Calculated properties

Zr2Mg, (10-11) thin film, thickness of about 14 Å, with substitution of the outermost Mg by Cd / WC / density of states within about 0.2 eV of the Fermi level: 0.940 states/eV per atom
CuMgCa in Pbcm, No. 57, neutral Ca(i), cell size N_atoms = 24 / PBEsol / density of states within about 0.4 eV of the Fermi level: 0.537 states/eV per atom
cubic CaSiO3 perovskite in Pm-3m / QSGW / calculated widest gap near the Fermi level: 7.691 eV / calculated gap between filled and empty levels: 7.691 eV
ZnCu2GeS2Se2 in P1, No. 1 / HISS+SOC / calculated band gap: 1.74 eV; vs measured: ZnCu2GeS2Se2 (alloy, I-4): band gap = 1.69 eV (film, external quantum efficiency edge)